Computed values

As measured, SiC (F-43m) has a volume of 10.35 Å³/atom (diffraction). 3C-SiC in F-43m was studied in DFT (r2SCAN), where its volume equals 10.3 Å³ per atom.
tetragonal intermetallic YCu4Al8 in I4/mmm was studied in DFT (PBE), where its volume equals 15.3 Å³ per atom.
NbTi2Si6 in C222 (-0.75% uniaxial strain along [010]) was studied in DFT (PBE), where its volume equals 14.3 Å³ per atom.
Within MACE-MPA-0 (machine-learned potential), LaNi2Ge2 in I4/mmm is found to have a volume of 17.5 Å³ per atom.
Within r2SCAN+D3(BJ), monoclinic W5S6Se4 in Cm is found to have a volume of 19.0 Å³ per atom.
In experiments on unstrained SrRuO3 (Pnma), the volume is 12.08 Å³/atom (diffraction). tetragonal SrRuO3 in I4/mcm ((001) biaxial strain, ε = +1%) was studied in DFT (PBEsol), where its volume equals 12.0 Å³ per atom.
tetragonal intermetallic RhCuAl2 in P4mm ((001) biaxial strain, ε = +1%) was studied in BLYP, where its volume equals 15.0 Å³ per atom.
monoclinic Hg2SSe in Cm ((001) biaxial strain, ε = +2.4%) was studied in optB88-vdW, where its volume equals 29.1 Å³ per atom.